- Ag2 Y1 (P6/mmm): r²SCAN volume 22.0 Å³ per atom
- Ca2FeGaO5 (Ima2): r2SCAN+U volume 12.3 Å³ per atom [lab value: Ca2FeGaO5 (Pnma): volume 12.31 Å³/atom (diffraction)]
- Eu1 Mg2 Sb2 (P3̄m1): PBE volume 29.7 Å³ per atom [lab value: volume 29.49 Å³/atom (diffraction)]
- F4 Lu1 Rb1 (R3̄m): r²SCAN volume 16.5 Å³ per atom
- Bi1 Li3 (P6₃/m): r²SCAN volume 27.2 Å³ per atom
- antifluorite K₂PdCl₆: r2SCAN+rVV10 volume 24.7 Å³ per atom [lab value: volume 24.86 Å³/atom (diffraction)]
- Bi2 K2 Li1 Na3 (Pn3̄m): PBE volume 30.1 Å³ per atom
- B1 Gd1 O3 (P2₁/c): r²SCAN volume 12.1 Å³ per atom [lab value: B1 Gd1 O3 (P63/mmc): volume 12.60 Å³/atom (diffraction)]